crystal  symmetry  system  theory  remark  result  experiment
InPS4  I-4  +0.75% biaxial strain in the (100) plane  HSE06@PBE  -  theoretical VBM–CBM gap 3.41 eV  unstrained InPS4 (I-4): band gap = 3.44 eV
CsCl-type cesium bromide  Pm-3m  -  DFT-PBEsol  -  V/N 38.3 Å³ per atom  -
LaYFe2O6  P4/mmm  -  TPSS  -  DOS near E_F (about ±0.2 eV) 0.497 states/eV per atom; spin polarization near the Fermi level -64.23 %; max. atomic spin moment m_s 2.593 μB  -
Hg5STe4  R3m  -  Stillinger-Weber (force field)  without LO-TO splitting  highest Γ-point phonon frequency 312 cm-1  -
Sn2Cu5Te7  C2  -3% uniaxial strain along [001]  DFT-PBEsol  -  DOS near E_F (about ±0.4 eV) 0.266 states/eV per atom; strain energy 3.038 meV per atom; uniaxial stress σ (positive in tension) -1.201 GPa  -
zinc germanium nitride  R-3m  +1.5% biaxial strain in the (10-10) plane  DFT-PBEsol  -  V/N 9.7 Å³ per atom  unstrained ZnGeN2 (Pna21): volume = 11.40 Å³/atom (diffraction)
B2 MgSc  Pm-3m  +1% uniaxial strain along [110]  DFT-PBEsol  -  wavenumber of the lowest-lying optical phonon at the Brillouin zone centre (negative if imaginary) 261.6 cm-1  -
hcp lanthanum  P63/mmc  -1.6% biaxial strain in the (0001) plane  DFT-PBEsol  -  theoretical VBM–CBM gap 0.00 eV  unstrained La (Fm-3m): band gap = 0 eV (a metal, no gap)
CuF  P63mc  -  PET-OMAD-S (machine-learned potential)  without LO-TO splitting  highest Γ-point phonon frequency 429 cm-1  -
MnNbAs2  P-3m1  -  DFT (LDA)  -  total magnetic moment per atom 0.51 μB per atom  -
Mg3ZnO4  Pm-3m  -  DFT-PBE  -  isotropic shear modulus μ (Hill approximation) 103.3 GPa; VRH Young's modulus 254.0 GPa; total-energy difference E − E_P3m1 -32.06 meV per atom; Hill-averaged Poisson ratio 0.229; longitudinal sound velocity v_l (polycrystalline) 8.260 km/s  -
Zn3S2Se  P3m1  at 3 GPa  DFT-PBEsol  -  length of lattice vector a 3.806 Å; c-axis lattice parameter 9.334 Å; theoretical density 4.810 g cm⁻³; avg. NN distance r_NN 2.309 Å; smallest first-neighbour distance of sulfur 2.285 Å; maximum first-shell S–neighbour separation r_max 2.313 Å  -
cubic calcium ruthenium trioxide  -  -  DFT-PBE  -  spin polarization near the Fermi level -3.47 %; max. atomic spin moment m_s 1.284 μB  -
Bi2TiAlO6  P4/mmm  -  DFT-PBE  -  density of states at the Fermi level 0.309 states/eV per atom  -
Y3GaAl2N6  P3m1  -  PET-OMat-S (machine-learned potential)  -  isotropic shear modulus μ (Hill approximation) 37.56 GPa; VRH Young's modulus 102.5 GPa; second-order elastic constant C11 183.5 GPa; second-order elastic constant C12 80.10 GPa; second-order elastic constant C13 104.2 GPa; second-order elastic constant C33 192.3 GPa  -
TaMoC2  P4/mmm  -  DFT-PBEsol  -  second-order elastic constant C13 136.1 GPa; second-order elastic constant C33 738.5 GPa; second-order elastic constant C44 166.6 GPa; Hill-averaged Poisson ratio 0.247; longitudinal sound velocity v_l (polycrystalline) 7.327 km/s; isotropic aggregate V_S 4.247 km/s  -